Relaxed structures from a DFT study of Pb on Li's site in LiTaO3 (R3c)

They can include metastable forms and reference structures, such as a clean host or a free molecule. Learned potentials proposed many of the starting structures, and made any amorphous part.

A periodic cell (Li15O48PbTa16, charge +3), relaxed in HSE06:
80
Lattice="5.1374 -8.8982 0 -5.1374 -8.8982 0 -5.1374 -2.9661 -9.201" pbc="T T T"
Li -7.644 -16.291 -9.166
Li -2.617 -16.277 -9.168
Li -5.14 -11.928 -9.171
Ta -7.555 -10.308 -8.465
Ta -2.708 -10.286 -8.465
Ta -5.151 -6.104 -8.467
Ta -5.137 -14.831 -8.438
O -4.186 -19.545 -7.601
O -1.527 -11.65 -7.598
O -4.556 -4.391 -7.605
O -4.115 -16.139 -7.502
O -6.782 -15.058 -7.507
O -1.635 -15.056 -7.498
O -4.51 -13.283 -7.511
O -6.69 -11.683 -7.495
O -4.247 -10.562 -7.477
O -7.024 -8.832 -7.478
O -1.943 -8.846 -7.503
O -4.136 -7.293 -7.473
Li -7.723 -13.352 -6.952
Li -5.125 -17.806 -6.945
Li -2.564 -13.335 -6.944
Li -5.136 -8.898 -6.722
Ta -2.578 -16.31 -6.141
Ta -5.135 -11.88 -6.141
Ta 0.002 -11.866 -6.103
Ta -2.557 -7.41 -6.141
O -3.573 -17.64 -5.217
O -3.218 -14.78 -5.196
O -6.129 -13.194 -5.189
O -1.007 -13.184 -5.233
O -3.483 -12.072 -5.215
O -5.753 -10.342 -5.191
O -0.632 -10.326 -5.237
O -3.57 -8.712 -5.186
O -6.079 -7.634 -5.185
O -0.917 -7.612 -5.191
O -3.207 -5.875 -5.22
O -3.488 -3.18 -5.232
Li -5.133 -14.83 -4.627
Li -7.682 -10.378 -4.618
Li -2.578 -10.368 -4.613
Li -5.14 -5.95 -4.614
Ta -2.592 -13.386 -3.901
Ta -5.138 -8.899 -3.851
Ta -0.023 -8.862 -3.902
Ta -2.524 -4.449 -3.901
O -1.622 -18.017 -2.866
O -1.548 -14.627 -2.919
O -4.213 -13.551 -2.904
O 0.936 -13.53 -2.929
O -1.911 -11.833 -2.934
O -4.131 -10.191 -2.862
O 0.979 -10.22 -2.925
O -1.618 -9.134 -2.92
O -4.516 -7.377 -2.868
O 0.648 -7.369 -2.905
O -1.569 -5.768 -2.899
O -1.962 -2.92 -2.925
Li -2.506 -16.303 -2.29
Li -0.001 -11.863 -2.265
Li -2.587 -7.471 -2.292
Li -0.037 -2.923 -2.291
Ta 0.077 -14.714 -1.642
Ta -2.504 -10.507 -1.643
Ta 2.432 -10.379 -1.643
Ta 0.003 -5.939 -1.647
O -1.035 -16.108 -0.667
O -3.155 -8.839 -0.667
O -0.938 -1.744 -0.665
O -0.625 -13.285 -0.612
O -3.575 -11.674 -0.587
O 1.553 -11.696 -0.607
O -0.92 -10.606 -0.608
O 1.964 -8.855 -0.593
O -0.984 -7.255 -0.616
O -3.509 -6.157 -0.588
O 1.637 -6.122 -0.611
O -0.645 -4.417 -0.616
Pb -5.137 -8.896 -0.038

A periodic cell (Li15O48PbTa16, charge +2, net moment 1 μB), relaxed in HSE06 with forces of up to 0.28 eV/Å left:
80
Lattice="5.1374 -8.8982 0 -5.1374 -8.8982 0 -5.1374 -2.9661 -9.201" pbc="T T T"
Li -7.66 -16.296 -9.163
Li -2.603 -16.288 -9.166
Li -5.138 -11.91 -9.166
Ta -7.577 -10.322 -8.455
Ta -2.687 -10.298 -8.454
Ta -5.151 -6.078 -8.457
Ta -5.138 -14.83 -8.432
O -4.161 -19.537 -7.58
O -1.545 -11.63 -7.577
O -4.564 -4.416 -7.585
O -4.12 -16.146 -7.496
O -1.637 -15.06 -7.482
O -6.785 -15.05 -7.5
O -4.501 -13.286 -7.504
O -6.685 -11.684 -7.48
O -4.252 -10.563 -7.475
O -7.019 -8.827 -7.479
O -1.944 -8.842 -7.486
O -4.133 -7.298 -7.472
Li -5.123 -17.821 -6.942
Li -7.736 -13.346 -6.947
Li -2.551 -13.324 -6.942
Li -5.135 -8.898 -6.741
Ta 0.001 -11.868 -6.157
Ta -2.571 -16.313 -6.143
Ta -5.137 -11.872 -6.142
Ta -2.562 -7.417 -6.142
O -1.023 -13.168 -5.256
O -0.61 -10.321 -5.26
O -3.493 -3.202 -5.256
O -3.558 -17.646 -5.212
O -3.22 -14.783 -5.199
O -6.125 -13.196 -5.192
O -3.485 -12.056 -5.211
O -5.755 -10.341 -5.175
O -3.57 -8.715 -5.171
O -6.078 -7.634 -5.168
O -0.917 -7.608 -5.194
O -3.219 -5.886 -5.215
Li -5.133 -14.83 -4.608
Li -0.021 -14.821 -4.617
Li -7.697 -10.406 -4.62
Li -2.545 -10.366 -4.616
Ta -2.59 -13.369 -3.908
Ta -0.01 -8.873 -3.909
Ta -2.541 -4.455 -3.908
Ta -5.138 -8.899 -3.845
O -1.534 -14.617 -2.953
O -1.618 -9.151 -2.954
O -1.976 -2.913 -2.959
O -4.206 -13.544 -2.907
O 0.928 -13.522 -2.935
O -1.899 -11.829 -2.94
O 0.976 -10.23 -2.931
O 0.651 -7.376 -2.91
O -1.576 -5.766 -2.903
O -1.611 -18.016 -2.835
O -4.138 -10.182 -2.83
O -4.521 -7.387 -2.837
Li -2.514 -16.282 -2.28
Li -0.001 -11.862 -2.272
Li -2.565 -7.474 -2.282
Li -0.052 -2.94 -2.281
Ta 0.053 -14.7 -1.631
Ta -2.482 -10.493 -1.63
Ta 2.433 -10.407 -1.631
Ta 0.002 -5.938 -1.623
O -1.13 -15.964 -0.668
O -2.982 -8.83 -0.668
O -1.018 -1.895 -0.663
O -0.636 -13.257 -0.615
O -3.568 -11.659 -0.581
O 1.532 -11.721 -0.611
O -0.89 -10.61 -0.609
O 1.974 -8.869 -0.587
O -0.96 -7.237 -0.594
O -3.527 -6.16 -0.581
O 1.611 -6.11 -0.59
O -0.642 -4.443 -0.596
Pb -5.135 -8.899 -0.252

A periodic cell (Li15O48PbTa16, charge +1), relaxed in HSE06 with forces of up to 0.11 eV/Å left:
80
Lattice="5.1374 -8.8982 0 -5.1374 -8.8982 0 -5.1374 -2.9661 -9.201" pbc="T T T"
Li -7.678 -16.3 -9.154
Li -2.594 -16.302 -9.158
Li -5.133 -11.895 -9.153
Ta -5.141 -14.831 -8.418
Ta -7.598 -10.344 -8.444
Ta -2.662 -10.309 -8.444
Ta -5.159 -6.049 -8.443
O -4.139 -19.525 -7.534
O -4.13 -16.154 -7.479
O -1.642 -15.06 -7.456
O -6.791 -15.039 -7.483
O -4.491 -13.29 -7.486
O -6.685 -11.688 -7.453
O -1.568 -11.617 -7.532
O -4.253 -10.565 -7.47
O -7.021 -8.826 -7.476
O -1.944 -8.84 -7.462
O -4.136 -7.3 -7.468
O -4.565 -4.444 -7.536
Li -2.541 -13.321 -6.904
Li 0.007 -8.936 -6.904
Li -2.607 -4.441 -6.901
Li -5.138 -8.901 -6.783
Ta 0 -11.87 -6.18
Ta -2.571 -16.318 -6.14
Ta -5.138 -11.87 -6.138
Ta -2.568 -7.42 -6.139
O -1.036 -13.155 -5.253
O -0.596 -10.317 -5.26
O -3.498 -3.218 -5.253
O -3.548 -17.651 -5.194
O -3.219 -14.786 -5.19
O -6.125 -13.196 -5.183
O -3.489 -12.044 -5.193
O -5.759 -10.342 -5.159
O -3.57 -8.717 -5.155
O -6.079 -7.633 -5.152
O -0.92 -7.608 -5.187
O -3.228 -5.894 -5.198
Li -0.044 -14.802 -4.595
Li -2.515 -10.359 -4.597
Li 0.003 -5.936 -4.573
Li -2.569 -1.537 -4.598
Ta -2.593 -13.353 -3.898
Ta 0.004 -8.881 -3.899
Ta -2.558 -4.466 -3.896
Ta -5.14 -8.9 -3.843
O -1.527 -14.616 -2.971
O -1.623 -9.161 -2.976
O -1.984 -2.907 -2.975
O -4.205 -13.538 -2.898
O 0.923 -13.515 -2.92
O -1.891 -11.829 -2.924
O 0.969 -10.237 -2.917
O 0.651 -7.378 -2.905
O -1.586 -5.769 -2.893
O -1.607 -18.022 -2.813
O -4.138 -10.175 -2.809
O -4.531 -7.389 -2.817
Li -2.522 -16.278 -2.265
Li -2.563 -7.475 -2.273
Li -0.058 -2.95 -2.263
Li -0.001 -11.864 -2.236
Ta 0.017 -14.701 -1.603
Ta -2.466 -10.465 -1.604
Ta 2.446 -10.438 -1.603
Ta 0 -5.937 -1.589
O -1.202 -15.85 -0.654
O -2.843 -8.822 -0.658
O -0.646 -13.231 -0.605
O 1.508 -11.742 -0.604
O -3.571 -11.637 -0.568
O -0.863 -10.615 -0.6
O 1.988 -8.877 -0.575
O -0.926 -7.22 -0.553
O -3.545 -6.171 -0.569
O 1.584 -6.095 -0.557
O -0.644 -4.468 -0.569
O -1.089 -2.009 -0.643
Pb -5.133 -8.902 -0.379

A periodic cell (Li15O48PbTa16, charge +3), relaxed in DD-RSH-CAM with forces of up to 0.33 eV/Å left:
80
Lattice="5.1374 -8.8982 0 -5.1374 -8.8982 0 -5.1374 -2.9661 -9.201" pbc="T T T"
Li -7.639 -16.29 -9.177
Li -2.619 -16.273 -9.179
Li -5.142 -11.932 -9.181
Ta -7.554 -10.308 -8.466
Ta -2.709 -10.288 -8.465
Ta -5.149 -6.101 -8.469
Ta -5.137 -14.83 -8.442
O -4.18 -19.556 -7.601
O -1.519 -11.638 -7.598
O -4.569 -4.39 -7.604
O -4.107 -16.121 -7.499
O -6.77 -15.074 -7.503
O -1.624 -15.071 -7.499
O -4.53 -13.286 -7.507
O -6.682 -11.666 -7.496
O -4.231 -10.579 -7.473
O -7.046 -8.837 -7.475
O -1.961 -8.848 -7.504
O -4.13 -7.27 -7.471
Li -5.127 -17.802 -6.955
Li -7.718 -13.352 -6.962
Li -2.566 -13.339 -6.954
Li -5.136 -8.899 -6.732
Ta -2.576 -16.311 -6.143
Ta -5.135 -11.877 -6.143
Ta 0.002 -11.867 -6.103
Ta -2.559 -7.41 -6.142
O -3.583 -17.619 -5.21
O -3.2 -14.783 -5.191
O -6.136 -13.176 -5.185
O -1.011 -13.167 -5.229
O -3.495 -12.09 -5.209
O -5.738 -10.344 -5.193
O -0.616 -10.331 -5.233
O -3.576 -8.697 -5.188
O -6.089 -7.646 -5.186
O -0.928 -7.627 -5.186
O -3.186 -5.876 -5.214
O -3.5 -3.191 -5.227
Li -5.134 -14.83 -4.643
Li -7.682 -10.375 -4.63
Li -2.581 -10.37 -4.626
Li -5.138 -5.952 -4.626
Ta -2.588 -13.388 -3.899
Ta -5.137 -8.899 -3.864
Ta -0.027 -8.865 -3.898
Ta -2.525 -4.445 -3.898
O -1.611 -18.027 -2.868
O -1.54 -14.616 -2.914
O -4.201 -13.57 -2.9
O 0.947 -13.548 -2.922
O -1.933 -11.834 -2.927
O -4.127 -10.176 -2.865
O 0.989 -10.201 -2.919
O -1.613 -9.146 -2.915
O -4.531 -7.381 -2.87
O 0.626 -7.37 -2.901
O -1.558 -5.749 -2.896
O -1.975 -2.92 -2.92
Li -2.504 -16.305 -2.298
Li -0.001 -11.863 -2.274
Li -2.589 -7.473 -2.3
Li -0.037 -2.921 -2.3
Ta 0.076 -14.716 -1.642
Ta -2.506 -10.503 -1.639
Ta 2.436 -10.38 -1.641
Ta 0.003 -5.938 -1.642
O -1.027 -16.109 -0.659
O -3.161 -8.845 -0.659
O -0.943 -1.737 -0.658
O -0.606 -13.29 -0.608
O -3.584 -11.66 -0.588
O 1.547 -11.677 -0.603
O -0.934 -10.62 -0.604
O 1.98 -8.854 -0.594
O -0.996 -7.239 -0.613
O -3.517 -6.172 -0.588
O 1.631 -6.14 -0.609
O -0.626 -4.413 -0.614
Pb -5.135 -8.901 -0.017

A periodic cell (Li15O48PbTa16, charge +2, net moment 1 μB), relaxed in DD-RSH-CAM:
80
Lattice="5.1374 -8.8982 0 -5.1374 -8.8982 0 -5.1374 -2.9661 -9.201" pbc="T T T"
Li -7.657 -16.3 -9.173
Li -2.602 -16.283 -9.176
Li -5.143 -11.912 -9.176
Ta -7.582 -10.323 -8.456
Ta -2.682 -10.303 -8.456
Ta -5.15 -6.072 -8.458
Ta -5.138 -14.83 -8.434
O -4.155 -19.549 -7.58
O -1.536 -11.62 -7.577
O -4.577 -4.413 -7.585
O -4.114 -16.129 -7.493
O -6.773 -15.064 -7.496
O -1.626 -15.074 -7.482
O -4.52 -13.289 -7.5
O -6.677 -11.666 -7.479
O -4.236 -10.578 -7.473
O -7.04 -8.832 -7.476
O -1.963 -8.844 -7.487
O -4.129 -7.277 -7.47
Li -5.126 -17.82 -6.95
Li -7.733 -13.345 -6.955
Li -2.552 -13.327 -6.95
Li -5.136 -8.9 -6.756
Ta 0.001 -11.867 -6.162
Ta -2.571 -16.314 -6.145
Ta -5.136 -11.872 -6.145
Ta -2.563 -7.416 -6.145
O -1.027 -13.151 -5.251
O -0.594 -10.325 -5.255
O -3.505 -3.214 -5.251
O -3.566 -17.627 -5.206
O -3.201 -14.786 -5.196
O -6.133 -13.178 -5.188
O -3.497 -12.072 -5.205
O -5.74 -10.343 -5.176
O -3.576 -8.7 -5.171
O -6.087 -7.646 -5.169
O -0.929 -7.623 -5.19
O -3.199 -5.888 -5.21
Li -5.134 -14.831 -4.62
Li -0.021 -14.822 -4.628
Li -7.697 -10.407 -4.631
Li -2.545 -10.367 -4.627
Ta -2.589 -13.372 -3.909
Ta -5.138 -8.899 -3.851
Ta -0.013 -8.873 -3.909
Ta -2.539 -4.454 -3.909
O -1.992 -2.914 -2.953
O -1.528 -14.605 -2.947
O -4.194 -13.563 -2.904
O 0.939 -13.539 -2.927
O -1.919 -11.83 -2.932
O 0.984 -10.212 -2.923
O -1.61 -9.163 -2.948
O 0.628 -7.377 -2.907
O -1.567 -5.746 -2.9
O -1.601 -18.028 -2.836
O -4.133 -10.167 -2.832
O -4.536 -7.39 -2.838
Li -2.512 -16.285 -2.284
Li -0.001 -11.863 -2.281
Li -2.568 -7.476 -2.286
Li -0.053 -2.938 -2.286
Ta 0.053 -14.706 -1.63
Ta -2.486 -10.49 -1.628
Ta 2.437 -10.404 -1.63
Ta 0.002 -5.938 -1.622
O -1.124 -15.964 -0.66
O -2.985 -8.833 -0.66
O -1.02 -1.89 -0.656
O -0.618 -13.263 -0.611
O 1.528 -11.701 -0.607
O -3.574 -11.645 -0.581
O -0.904 -10.623 -0.606
O 1.988 -8.871 -0.587
O -0.974 -7.219 -0.592
O -3.535 -6.171 -0.582
O 1.604 -6.132 -0.589
O -0.62 -4.438 -0.596
Pb -5.135 -8.898 -0.237

A periodic cell (Li15O48PbTa16, charge +1), relaxed in DD-RSH-CAM with forces of up to 0.20 eV/Å left:
80
Lattice="5.1374 -8.8982 0 -5.1374 -8.8982 0 -5.1374 -2.9661 -9.201" pbc="T T T"
Li -7.677 -16.302 -9.165
Li -2.593 -16.301 -9.169
Li -5.135 -11.895 -9.164
Ta -5.141 -14.831 -8.417
Ta -7.601 -10.344 -8.442
Ta -2.658 -10.31 -8.445
Ta -5.161 -6.051 -8.441
O -4.128 -19.538 -7.528
O -4.121 -16.135 -7.475
O -6.78 -15.056 -7.479
O -1.633 -15.076 -7.454
O -4.512 -13.292 -7.482
O -6.676 -11.671 -7.452
O -1.562 -11.601 -7.526
O -4.242 -10.581 -7.467
O -7.04 -8.827 -7.472
O -1.963 -8.84 -7.459
O -4.127 -7.283 -7.464
O -4.582 -4.447 -7.533
Li -2.543 -13.323 -6.912
Li 0.007 -8.935 -6.912
Li -2.605 -4.442 -6.91
Li -5.137 -8.902 -6.797
Ta 0.001 -11.868 -6.183
Ta -2.571 -16.316 -6.138
Ta -5.139 -11.871 -6.136
Ta -2.566 -7.421 -6.137
O -0.579 -10.318 -5.255
O -3.557 -17.633 -5.191
O -3.2 -14.786 -5.186
O -6.134 -13.178 -5.179
O -1.042 -13.139 -5.249
O -3.499 -12.061 -5.19
O -5.742 -10.344 -5.157
O -3.577 -8.701 -5.153
O -6.089 -7.647 -5.152
O -0.93 -7.624 -5.183
O -3.208 -5.894 -5.196
O -3.508 -3.232 -5.249
Li -0.045 -14.803 -4.606
Li -2.515 -10.359 -4.607
Li 0.003 -5.936 -4.586
Li -2.569 -1.538 -4.609
Ta -2.592 -13.353 -3.897
Ta 0.005 -8.881 -3.898
Ta -2.558 -4.466 -3.896
Ta -5.141 -8.899 -3.842
O -1.519 -14.599 -2.966
O -1.612 -9.175 -2.971
O -2.002 -2.909 -2.97
O -4.194 -13.555 -2.896
O 0.933 -13.533 -2.914
O -1.91 -11.832 -2.92
O 0.978 -10.22 -2.913
O 0.631 -7.379 -2.903
O -1.576 -5.75 -2.892
O -1.601 -18.038 -2.815
O -4.128 -10.161 -2.81
O -4.546 -7.387 -2.82
Li -2.521 -16.28 -2.272
Li -2.564 -7.475 -2.28
Li -0.057 -2.949 -2.271
Li -0.001 -11.865 -2.247
Ta 0.017 -14.707 -1.599
Ta -2.465 -10.465 -1.602
Ta 2.448 -10.436 -1.601
Ta 0 -5.938 -1.591
O -1.213 -15.833 -0.652
O -2.824 -8.823 -0.656
O -0.628 -13.233 -0.601
O 1.501 -11.726 -0.601
O -3.583 -11.619 -0.565
O -0.873 -10.63 -0.596
O 2.007 -8.877 -0.573
O -0.94 -7.203 -0.552
O -3.553 -6.188 -0.567
O 1.575 -6.115 -0.556
O -0.623 -4.467 -0.569
O -1.097 -2.026 -0.641
Pb -5.137 -8.893 -0.378
